Simulation summary

| crystal | space group | case | method | remark | maximum zone-center phonon frequency (no LO-TO splitting) [cm⁻¹] | experimental value |
|---|---|---|---|---|---|---|
| rhombohedral Al2MgO6Sn | R3 | - | MACE-MPA-0 (machine-learned potential) | without LO-TO splitting | 674 | - |
| tetragonal Ga2GeMgN4 | I-42m | - | DFT-r2SCAN | without LO-TO splitting | 728 | - |
| tetragonal Ru2SiV | P4/mmm | - | DFT-PBEsol | without LO-TO splitting | 398 | - |
| monoclinic ordered CuGaSe1.5S0.5 | C2 | at p = 3 GPa | DFT-HSE06 | without LO-TO splitting | 355 | - |
| orthorhombic oxygen | Cmcm | - | r²SCAN+D3(BJ) | without LO-TO splitting | 1606 | - |
| tetragonal RuTi2Zn | P4/mmm | -2% strain applied along the [001] axis | DFT-HSE06 | without LO-TO splitting | 325 | - |
| Fe6SnGe | P4/mmm | on the lattice of Fe6AlGe | PET-OMat-S (machine-learned potential) | without LO-TO splitting | 297 | - |
| SrAg2Zn2 | I4/mmm | - | DFT-r2SCAN | without LO-TO splitting | 174 | - |
| trigonal CaO6PtW | P312 | - | DFT-PBEsol | without LO-TO splitting | 746 | - |
| tetragonal AgCa2GaSe4 | I-42m | - | PET-OMat-S+D3(BJ) (machine-learned potential) | without LO-TO splitting | 231 | - |
| ScVO4 | P2/c | -0.8% uniaxial strain along [010] | DFT-PBEsol | without LO-TO splitting | 848 | unstrained ScVO4 (I41/a): highest zone-centre phonon 826.1 cm⁻¹ (powder, Raman) |
| hexagonal GaRuZr | P-62m | - | DFT-PBEsol | without LO-TO splitting | 287 | - |
| tetragonal NbO10P2Sb | P4mm | biaxial ε∥ = -0.8%, (001) plane | DFT-r2SCAN | without LO-TO splitting | 1198 | - |
| orthorhombic Ag2RuW | Ama2 | - | DFT-PBEsol | without LO-TO splitting | 230 | - |
| monoclinic Cd2MgO3SZn | Pm | -0.8% strain applied along the [010] axis | DFT-HSE06 | without LO-TO splitting | 531 | - |
| Pt5GaP | P4/mmm | -1.5% uniaxial strain along [110] | DFT-r2SCAN | without LO-TO splitting | 358 | - |